Within PBE, ordered Hf₀.₅Ti₀.₅O₂ (Pmn2₁, #31) (at 2 GPa) is found to have a theoretical band gap of 2.16 eV. Measurements on Hf0.5Ti0.5O2 (orthorhombic, Pbcn) find an optical gap of 3.42 eV (film, annealed, indirect allowed transition, XPS Hf:Ti 0.38:0.62, optical absorption).
Within PBE+D3(BJ), Zr3S2Se4 (C2/m) is found to have a bulk modulus of 37 GPa.
TaIrCo₂ (P4/mmm, #123) was studied in MS2, where its formation energy equals -0.42 eV per atom.
A sheet of BiSbS3 was studied in PBEsol (remark: doubtful), where its electron affinity equals 5.26 eV.
silicon(IV) oxide (Ima2, #46) (+1% biaxial strain in the (001) plane) was studied in revPBE+D3 (remark: doubtful: it relaxed to a cell whose proportions differ from the given one's by over 8%), where its mean electron effective mass equals 1.20 electron masses. Experimentally, SiO2 (amorphous) has an electron mass of 0.5 m_e (film, tunnelling effective mass, thermally grown thin oxide, Fowler-Nordheim tunnelling).
Within PBE, Cd₂HgZn₃S₆ (P3m1, #156) is found to have a mean electron effective mass of 0.11 electron masses.
Within PBE, zinc-blende indium monobismuthide is found to have a volume of 40.3 Å³ per atom. Measurements on InBi (P4/nmm) find a volume of 29.88 Å³/atom (diffraction).
Mg₃Cu₅O₈ (Pm, #6) was studied in SevenNet-0 (machine-learned potential), where its lowest optical phonon at the zone centre (negative if imaginary) equals 46.23 cm⁻¹.